We ran r²SCAN+rVV10 on In4Se3S (P63mc) and found that its computed smallest direct gap is 0.90 eV.
When triclinic Ca2Bi10O17 (P1, no. 1) is calculated with r²SCAN+rVV10, the shear modulus is 15 GPa and the Young's modulus is 39 GPa.
We ran DFT (r2SCAN) on tetragonal HfTiPd2 (I4/mmm, no. 139) and found that its shear modulus is 49 GPa and its Young's modulus is 132 GPa.
When hexagonal Hf2In2N (P-6m2, no. 187) is calculated with DFT (r2SCAN), the shear modulus is 54 GPa and the Young's modulus is 139 GPa.
We ran DFT (r2SCAN) on triclinic Li4Sr4Ga3AlN8 (P1, no. 1) and found that its D_calc is 4.64 g/cm^3, its formation energy with respect to competing phases is 22 meV atom⁻¹ and its cohesion energy is 4.02 eV/atom.
When the (10-10) surface of LiNi5Sn3 (P63/mcm) is calculated with DFT (r2SCAN) (remark: on the LiNiSn side of (10−10), C next to Ni, O to Li and Sn), the r2SCAN CO2* dissociation barrier is 0.57 eV and the r²SCAN co-adsorption energy of adjacent CO2 fragments is -1.17 eV.
Experiment gives GaO(OH) (Pnma) a band gap of 4.9 eV (nanostructure, UV-vis absorption). When α-GaO(OH) (Pnma) is calculated with G₀W₀@r²SCAN, the computed G0W0 band gap is 6.44 eV.
We ran r²SCAN+U on trigonal K3NaFeWO8 (P3m1, no. 156) and found that its maximum on-site magnetic moment is 1.43 μB, its spontaneous magnetization is 0.00 T and its lowest energy among non-FM spin configurations, referenced to FM is -1 meV per magnetic atom.
We ran DFT (r2SCAN) on the point defect O(i) in Cr3Si-type triniobium aluminide and found that its binding energy for single-O insertion is 3.23 eV, its change in cell volume induced by one extra oxygen atom is 8.6 Å³ and its net spin moment change of the simulation cell after inserting one oxygen atom is 0.00 μB.
We ran hybrid DFT (HSE06) on tetragonal RbLiSe (P4/nmm, no. 129) (carriers: holes) and found that its smallest principal hole effective mass (HSE06) is 0.74 m_0, its HSE06 hole effective mass along the heaviest direction is 6.54 m_0, its hole density-of-states effective mass (HSE06) is 1.29 m_0, its assured m*_DOS,h (HSE06) is 1.29 m_0, its valence-band Nv*K* at the HSE06 level is 1.4 and its assured HSE06 complexity factor for holes is 1.4.
We ran r²SCAN+U on monoclinic Sr2CuNi2V3O12 (C2/c, no. 15) and found that its enthalpy of formation is -2.3 eV/atom.
When tetragonal Sr7PbS8 (P4/mmm, no. 123) is calculated with r²SCAN+rVV10, the D_calc is 4.12 g/cm^3, the formation energy with respect to competing phases is 3 meV atom⁻¹ and the cohesion energy is 4.85 eV/atom.
We ran DFT (r2SCAN) on the (31-3) surface plane of monoclinic Pd5Ge3 (C2/c, no. 15) and found that its specific surface energy is 1.1 J/m^2.
We ran DFT (r2SCAN) on Zn9Mn9N17 (P3m1) and found that its enthalpy of formation is -0.3 eV/atom.
We ran DFT (r2SCAN) on triclinic Sc8In23MoS47Cl (P1, no. 1) and found that its enthalpy of formation is -1.1 eV/atom.
We ran r²SCAN+rVV10 on CuMgBeInTe4 (Pc) and found that its enthalpy of formation is -0.5 eV/atom.